{"formula": "tetragonal bismuth oxybromide", "sg": "No. 129", "case": "ε_biax = +2.4% in the (001) plane", "experimental value": "unstrained BiOBr (P4/nmm): optical gap 2.84 eV (Tauc plot)", "xc": "DFT (LDA)", "calculated band gap [eV]": 1.81}
{"formula": "triclinic ordered Sn0.25Si0.25Ge0.5O2", "sg": "No. 2", "case": "ε_biax = +0.5% in the (001) plane", "xc": "rigid-ion Morse (force field)", "volume [Å³/atom]": 9.8}
{"formula": "B2 MnZn", "sg": "Pm-3m", "experimental value": "volume 14.47 Å³/atom (diffraction)", "xc": "DFT (PBEsol)", "volume [Å³/atom]": 12.9}
{"formula": "trigonal Nb2TaCN2", "sg": "No. 156", "xc": "r2SCAN+rVV10", "density of states within about 0.2 eV of the Fermi level [states/eV per atom]": 0.382}
{"formula": "orthorhombic NiFeB", "sg": "No. 69", "xc": "DFT (PBE)", "net moment [μB/atom]": 0.56}
{"formula": "orthorhombic Co2Ir", "sg": "No. 71", "case": "ε_biax = +1.5% in the (010) plane", "xc": "DFT (PBE)", "lattice constant a [Å]": 2.666, "lattice constant b [Å]": 3.537, "lattice constant c [Å]": 7.768, "density [g/cm³]": 14.06, "mean distance to the nearest neighbour [Å]": 2.550, "shortest distance from Co to its first shell of neighbours [Å]": 2.542}
{"formula": "B1 lead sulfide", "experimental value": "longitudinal speed of sound 3.75 km/s (298 K), transverse speed of sound 2.05 km/s (from the shear modulus and density), Debye temperature 227 K (200 K, calorimetric)", "xc": "PET-MAD-S 1.6 (machine-learned potential)", "longitudinal speed of sound in a polycrystal [km/s]": 3.543, "transverse speed of sound in a polycrystal [km/s]": 1.928, "elastic Debye temperature [K]": 214.0}
{"formula": "monoclinic MnCl2 (manganese(II) chloride)", "sg": "No. 12", "case": "ε_biax = -3% in the (001) plane", "xc": "DFT (LDA)", "largest spin moment on one atom [μB]": 4.660, "energy relative to the unstrained cell [meV/atom]": 10.20, "mean in-plane stress, positive in tension [GPa]": -2.750}